Computed values

| formula | space group | case | experiment | theory | remark | result |
|---|---|---|---|---|---|---|
| Ga5P3Sb2 | R3m | on the lattice of In5P3Sb2 | - | DFT-PBEsol | - | softest optical mode frequency at q = 0 (negative if unstable) 37.10 1/cm |
| cubic SrSiF₆ | Fm3̄m | same cell size and shape as SrTiF₆ | - | HSE06+BSE | - | ground-state direct-exciton binding energy 2.288 eV; 589 nm refractive index with excitonic contributions included 1.367 |
| tetragonal intermetallic HfTiMoPd | P4mm | - | - | optB88-vdW | - | ΔHf -0.47 eV/atom |
| tetragonal Al₅P₃Sb₂ | I4̄m2 | - | - | DFT-PBEsol | - | volume 23.6 Å^3/atom |
| tetragonal intermetallic MgZn₃Zr₄Rh₄ | I4mm | [001] axis strained uniaxially by -2.4% | - | DFT-r2SCAN | without LO-TO splitting | highest Γ-point phonon frequency 329 1/cm |
| WRu3Al2 | P4/mmm | +2% biaxial strain in the (100) plane | - | DFT-r2SCAN | - | cell length c 9.296 Å; calculated density 10.61 g/cm³; mean nearest-neighbour distance 2.616 Å; minimum first-shell distance around Al 2.578 Å; largest Al–ligand distance in the first coordination shell 3.204 Å; out-of-plane strain ε⊥ for the (100) orientation -1.797 % |
| Al2S2Se | Imm2 | on the lattice of Ga2S2Se | - | DFT-PBEsol | - | calculated smallest valence-to-conduction band gap at the same k-point 1.056 eV |
| monoclinic intermetallic Mg₂CoZn₂Hg | C2/m | same cell size and shape as Mg₂CoZn₂Cu | - | DFT-PBEsol | without LO-TO splitting | highest Γ-point phonon frequency 366 1/cm |
| rhombohedral strontium barium bromide (SrBaBr₂) | R3̄m | - | - | DFT-r2SCAN | - | softest optical mode frequency at q = 0 (negative if unstable) 29.45 1/cm |
| hexagonal scandium zirconium tin carbide (ScZrSnC) | P6₃mc | - | - | DFT-HSE06 | - | DOS near EF (about ±0.2 eV) 0.213 states/eV per atom |
| zinc-blende ZnS | - | - | volume = 19.09 Å³/atom (diffraction) | AFQMC | - | volume 19.6 Å^3/atom |
| B2 MnNi | Pm3̄m | - | MnNi (L1_0, P4/mmm): band gap = 0 eV (a metal, no gap) | GW (G0W0@PBEsol) | - | calculated band-gap energy 0.00 eV |
| cubic scandium gold silicide (ScAuSi) | F4̄3m | - | - | MS2 | - | ΔHf -0.61 eV/atom |
| tetragonal gold gallium tin sulfide (AuGaSnS₄) | I4̄ | - | - | DFT-HSE06 | - | calculated band-gap energy 1.88 eV |
| rhombohedral magnesium aluminum tin oxide (MgAl₂SnO₆) | R3 | (0001)-plane biaxial strain: +1.5%, cell clamped out of plane | - | DFT (LDA) | - | E(ε) − E(0) 6.894 meV/atom; mean in-plane stress σ∥ (positive = tensile) 7.506 GPa |
| cubic intermetallic CsRbKBi | F4̄3m | - | - | PET-MAD-S 1.6+D3(BJ) (machine-learned potential) | - | polycrystalline shear modulus in the Voigt-Reuss-Hill approximation 8.25 GPa; Young's modulus E in the Hill approximation 20.57 GPa; stiffness matrix element C11 19.61 GPa; stiffness matrix element C12 10.55 GPa; stiffness matrix element C44 12.30 GPa; polycrystalline Poisson's ratio ν (Hill average) 0.247 |
| tetragonal In₄BaGe₂Si | P4/mmm | - | - | SG4 | - | calculated band-gap energy 0.00 eV |
| SrLa2Te2F4 | I4/mmm | - | - | optPBE-vdW | - | elastic Debye temperature θD 291.7 K |
| tetragonal barium zirconium nitride (BaZrN₂) | I4̄2d | - | - | PET-OMat-S (machine-learned potential) | - | ΔHf -1.27 eV/atom |
| tetragonal tungsten niobium silicide (WNbSi₂) | P4mm | - | - | AM05 | - | DOS near EF (about ±0.2 eV) 0.418 states/eV per atom; average electron speed at the Fermi level 4.143 10⁵ m/s |
| rhombohedral TeSO₆ | R3̄ | - | - | DFT-r2SCAN | - | calculated density 5.604 g/cm³; mean nearest-neighbour distance 1.696 Å; length of lattice vector a 4.637 Å; cell length c 12.21 Å; avg. NN distance at the S site (6 neighbors) 1.661 Å |
| orthorhombic intermetallic W₃Ti | Pmm2 | - | - | r2SCAN+rVV10+SOC | - | ΔHf 0.09 eV/atom |
| tetragonal magnesium tantalum antimonide (MgTaSb) | P4/nmm | - | - | DFT-HSE06 | without LO-TO splitting | highest Γ-point phonon frequency 261 1/cm |
| tetragonal Ca₄SbTe₂Cl | I4/mmm | - | - | DFT-HSE06 | doubtful | me* 0.37 mₑ |
| TiTaO4 | I41md | - | - | optB86b-vdW | - | DOS near EF (about ±0.4 eV) 0.455 states/eV per atom; degree of spin polarisation around EF 65.23 %; largest local magnetic moment (spin contribution) 0.753 μB |
| SrCaMgAs2 | Cmc21 | - | - | DFT-r2SCAN | - | ΔHf -1.30 eV/atom |
| trigonal calcium magnesium aluminum carbide (CaMg₂Al₆C₆) | P3̄1m | - | - | OFR2 | - | calculated band-gap energy 1.66 eV |
| monoclinic cobalt indium silicide (CoInSi) | P2₁/m | +1% equibiaxial strain in (010) | - | DFT-r2SCAN | without LO-TO splitting | highest Γ-point phonon frequency 392 1/cm |
| orthorhombic magnesium cadmium zinc selenide (MgCd₂ZnSe₄) | Amm2 | - | - | SG4 | - | calculated band-gap energy 1.01 eV |
| Ag2CuVTe4 | P-42m | - | - | r2SCAN+SOC | - | calculated band-gap energy 0.56 eV |
| AgAlSe2 | Pmn21 | - | - | PBEsol+D3(BJ) | - | DOS near EF (about ±0.4 eV) 0.051 states/eV per atom |
| tetragonal intermetallic PdAu₂Zn | I4̄m2 | - | - | HSEsol | - | DOS near EF (about ±0.2 eV) 0.200 states/eV per atom; average electron speed at the Fermi level 13.31 10⁵ m/s |